Computed values

PET-OMAD-S (machine-learned potential) gives antifluorite magnesium stannide (Fm3̄m) (at a pressure of 0.5 GPa) a bulk modulus of 46 GPa. Experimentally, Mg2Sn (Fm-3m) at ambient pressure has a bulk modulus of 41.3 GPa (Voigt average from measured stiffnesses).
DFT (PBEsol) gives RbO3Cl (R3m) (on the lattice of RbO3Br) a bulk modulus of 15 GPa.
DFT (PBEsol) gives alpha-GeTe (R3m) (-1% biaxial strain in the (0001) plane) a bulk modulus of 46 GPa. Experiment gives unstrained GeTe (R3m) a bulk modulus of 36.7 GPa (resonant ultrasound spectroscopy at room temperature).
DFT (PBEsol) gives Pd3Pb (Pm-3m) a bulk modulus of 161 GPa.
DFT (PBEsol) gives body-centered cubic strontium a bulk modulus of 13 GPa. Measurements on Sr (Fm-3m) find a bulk modulus of 11.6 GPa (298 K, isothermal).
DFT (PBEsol) predicts that cubic ordered CdTe₀.₂₅Se₀.₇₅ (P4̄3m) has a bulk modulus of 49 GPa.
DFT (PBEsol) gives cubic K₄H₃F (Pm3̄m) a bulk modulus of 19 GPa.
DFT (r2SCAN) gives tetragonal ordered Ta₀.₅Nb₀.₅C (P4/mmm) a bulk modulus of 326 GPa.
PET-OMAD-S (machine-learned potential) gives trigonal BV₂ (P3̄m1) a bulk modulus of 191 GPa.
DFT (PBEsol) gives rhombohedral LuMg (R3̄m) a bulk modulus of 48 GPa.
PET-OMAD-S (machine-learned potential) predicts that orthorhombic B₃PN₂ (Imm2) has a bulk modulus of 264 GPa.
DFT (PBE) gives antifluorite lithium sulfide (Fm3̄m) a bulk modulus of 41 GPa. Experiment gives Li2S (Fm-3m) a bulk modulus of 52 GPa.